First-principles data

At the LDA level, GaScTe₂H₂ in Pmm2 shows a volume per atom of 17.4 A^3/atom.
According to LDA, Sn₂CO₆ in C2 has a volume per atom of 11.8 A^3/atom.
According to PET-OMat-S (machine-learned potential), WN in P6₃mc (uniaxial [0001] strain of +1%) (remark: doubtful) has a volume per atom of 10.3 A^3/atom. In experiments on unstrained WN (P-6m2), the volume is 10.23 Å³/atom (diffraction).
According to PBE, baddeleyite-type TiO₂ has a volume per atom of 10.0 A^3/atom. In experiments on it, the volume is 8.68 Å³/atom (diffraction).
According to SevenNet-0 (machine-learned potential), Ga₄Cu₄NiPt in P4mm has a volume per atom of 13.6 A^3/atom.
According to PBE, CuAu-type In₀.₅Ga₀.₅P has a volume per atom of 23.5 A^3/atom.
At the PBEsol level, SiC in Amm2 ((001) in-plane biaxial strain of +3%) shows a volume per atom of 11.3 A^3/atom. In experiments on unstrained SiC (R3m), the volume is 10.35 Å³/atom (diffraction).
At the PBE level, β-Si₃N₄ (uniaxial [11̄00] strain of -3%) shows a volume per atom of 10.5 A^3/atom. When unstrained Si3N4 (P63/m) is measured, the volume is 10.39 Å³/atom (150 K, diffraction).
At the PBE level, SnZnO2 in P3m1 shows a volume per atom of 16.5 A^3/atom.
At the PBEsol level, MoFeAl6 in C2/m (-2.4% biaxial strain in the (100) plane) shows a volume per atom of 13.7 A^3/atom.
According to LDA+U, PbMnO₄ in Cmmm has a volume per atom of 11.5 A^3/atom.
At the PBE level, In₅CuS₄Se₄ in Cmm2 (uniaxial [010] strain of -3%) shows a volume per atom of 27.0 A^3/atom.